Benchmark for gamma-Ge3N4

Shear modulus: lab: 141 GPa (γ, spinel, nanoindentation); 188 GPa (laser ultrasonics) | calculated: r2SCAN0 200 GPa; vdW-DF-cx 166 GPa; B3LYP 174 GPa; PBE 157.7 GPa; r2SCAN 182 GPa; PBE0 186 GPa; SCAN 182 GPa; PBEsol 168.2 GPa; r2SCAN+rVV10 183 GPa; r2SCANh 189 GPa; HSE06 185 GPa; HSEsol 192 GPa; LDA 177 GPa; BLYP 147 GPa
Density: lab: 6.57 g/cm³ (γ, spinel) | calculated: PBEsol 6.523 g/cm³; HSE06 6.622 g/cm³; r2SCAN 6.56 g/cm³; r2SCANh 6.64 g/cm³; r2SCAN+rVV10 6.6 g/cm³; PBE 6.333 g/cm³; LDA 6.638 g/cm³
Lattice constant a: lab: 8.213 Å (γ, spinel) | calculated: PBEsol 8.232 Å; SCAN 8.228 Å; PBE0 8.189 Å; r2SCAN-L 8.249 Å; r2SCANh 8.184 Å; r2SCAN 8.224 Å; BLYP 8.413 Å; rev-vdW-DF2 8.277 Å; vdW-DF-cx 8.243 Å; vdW-DF2 8.511 Å; PBE 8.314 Å; LDA 8.184 Å; HSE06 8.191 Å; LAK 8.288 Å
Highest zone-center phonon (calculated without LO-TO splitting): lab: 854 cm⁻¹ (polycrystal, Raman) | calculated: LDA 861.6 cm⁻¹; PET-OMAD-S (machine-learned potential) 819 cm⁻¹; PBE 794.9 cm⁻¹; r2SCAN+D3(BJ)-ATM 861.9 cm⁻¹; PBEsol 825.6 cm⁻¹; HSE06 877 cm⁻¹; PET-MAD-S 1.6 (machine-learned potential) 846.4 cm⁻¹; Hartree-Fock 980.4 cm⁻¹; r2SCAN 853 cm⁻¹; r2SCAN+D3(BJ) 865.5 cm⁻¹
Bulk modulus: lab: 295 GPa (γ, spinel, equation of state); 296 GPa (γ); 322 GPa (laser ultrasonics) | calculated: PBE+D3 225 GPa; revTPSS 234 GPa; HSE06 259 GPa; PBE0 260 GPa; r2SCAN+D4 252 GPa; RPA, on the r2SCAN structure 254 GPa; PBEsol 234.8 GPa; r2SCANh 261 GPa; MS2 253 GPa; optB88-vdW 195.1 GPa; PET-MAD-S 1.6 (machine-learned potential) 233.8 GPa; PBE 212.3 GPa; SCAN 241 GPa; r2SCAN 247 GPa